Calculated properties

rhodochrosite (MnCO3) (R-3c) by DFT-PBEsol -> mean atomic volume 10.0 Å³/atom; vs measured: volume 10.29 Å³/atom (295 K, diffraction)
WCr2B3 (Amm2), +2% biaxial strain in the (001) plane by DFT-PBEsol -> mean atomic volume 9.2 Å³/atom
NbAs (niobium arsenide) (I4₁md) by DFT (r2SCAN) -> modulus of rigidity (Hill average) 93.75 GPa, aggregate Young's modulus Y (VRH) 237.9 GPa, elastic stiffness c11 288.2 GPa, elastic stiffness c12 142.6 GPa, elastic stiffness c13 116.0 GPa, elastic stiffness c33 233.0 GPa
MnTe (manganese telluride) (Fm3̄m) by hybrid DFT (HSE06) -> net spin moment 2.40 μB per atom